Simulation summary

orthorhombic Sc4Al3N7 (space group Immm), (001) plane strained biaxially by -1.2% | PBEsol | average volume per atom 9.8 Å3/atom
wurtzite MgO (space group P63mc) | PET-OMAD-S (machine-learned potential) | average volume per atom 11.9 Å3/atom [observed: MgO (Fm-3m): volume = 9.35 Å³/atom (300 K, diffraction)]
tetragonal Sc4InN5 (space group I4/mmm) | PBEsol | average volume per atom 11.5 Å3/atom
rhombohedral BeSiAs2 (space group R3m) | LDA | average volume per atom 18.5 Å3/atom
tetragonal Hf3Ge2 (space group P4/mbm) | PET-OMat-S (machine-learned potential) | average volume per atom 19.0 Å3/atom
AuAlSSe (space group R3m) | PBE | average volume per atom 18.9 Å3/atom
TiMoN (space group I-4m2) | r²SCAN | average volume per atom 11.9 Å3/atom
rhombohedral ZrW3TiC5 (space group R3m), under 12 GPa pressure | PBEsol | average volume per atom 10.3 Å3/atom
Ti3TaSi8 (space group Cm), +3.6% uniaxial strain along [010] | PBEsol | average volume per atom 14.3 Å3/atom
tetragonal Sr2TiSnO6 (space group P4/mmm), under 2 GPa pressure | LAK | average volume per atom 12.8 Å3/atom
TiO2 (space group Fd-3m) | PBE | average volume per atom 24.6 Å3/atom [observed: TiO2 (P42/mnm): volume = 10.38 Å³/atom (diffraction)]
tetragonal Na5ClBr4 (space group I4/mmm) | PBE | average volume per atom 26.7 Å3/atom
hexagonal WN (space group P-6m2), (0001) plane strained biaxially by +1.5% | PBEsol | average volume per atom 10.3 Å3/atom [observed: unstrained WN (P-6m2): volume = 10.23 Å³/atom (diffraction)]
rhombohedral Cr2AlNbSe6 (space group R3) | PBEsol | average volume per atom 19.6 Å3/atom
CuSbF4 (space group Cmmm), at 4 GPa | PBEsol | average volume per atom 14.0 Å3/atom
In2AlGaAs4 (space group Pm), +2.25% biaxial strain in the (010) plane | PET-OMat-S (machine-learned potential) | average volume per atom 27.3 Å3/atom
trigonal NbCrCN (space group P3m1) | PBE | average volume per atom 9.8 Å3/atom
trigonal ZrV5CN5 (space group P3m1), (0001) plane strained biaxially by -1% | PBEsol | average volume per atom 8.8 Å3/atom
tetragonal MnZnO2 (space group I41/amd) | PBE | average volume per atom 10.8 Å3/atom
orthorhombic SbSI (space group Pnma) | PBE+D3(BJ) | average volume per atom 28.8 Å3/atom [observed: volume = 29.49 Å³/atom (diffraction)]
Y3C2Br (space group P-3m1) | PBEsol | average volume per atom 18.9 Å3/atom
EuScMn4P4 (space group P2/m), +1.6% uniaxial strain along [010] | SevenNet-0 (machine-learned potential) | average volume per atom 16.1 Å3/atom
orthorhombic Pd2GeSi (space group Pmc21), (001) plane strained biaxially by -3% | PET-OMAD-S (machine-learned potential) | average volume per atom 14.8 Å3/atom
orthorhombic GeSi2N4 (space group Imma) | GFN1-xTB (tight binding) | average volume per atom 9.4 Å3/atom
ilmenite-type ZnSiO3 (space group R-3), -0.75% uniaxial strain along [1-100] | PBE | average volume per atom 9.3 Å3/atom [observed: unstrained ZnSiO3 (C2/c): volume = 11.05 Å³/atom (diffraction)]
orthorhombic Ca3PSb (space group Pmm2), (010) plane strained biaxially by -0.75% | PBEsol | average volume per atom 33.3 Å3/atom
cubic GaBSF4 (space group F-43m) | PBEsol | average volume per atom 12.1 Å3/atom
monoclinic Ni3Sn3Sb (space group Cm), (100) plane strained biaxially by +0.5% | vdW-DF-C09 | average volume per atom 18.0 Å3/atom
cubic TaCd3 (space group Pm-3m), (001) plane strained biaxially by -1% | PBE | average volume per atom 19.7 Å3/atom
trigonal Li2SnO2 (space group P-3m1) | PBEsol | average volume per atom 11.4 Å3/atom
MnSe2O6 (space group P21/c), -1.5% uniaxial strain along [001] | r²SCAN | average volume per atom 13.9 Å3/atom
R-phase BiFeO3, (0001) plane strained biaxially by +0.75% | PBEsol | average volume per atom 12.2 Å3/atom [observed: unstrained BiFeO3 (R3c): volume = 12.40 Å³/atom (10 K, diffraction)]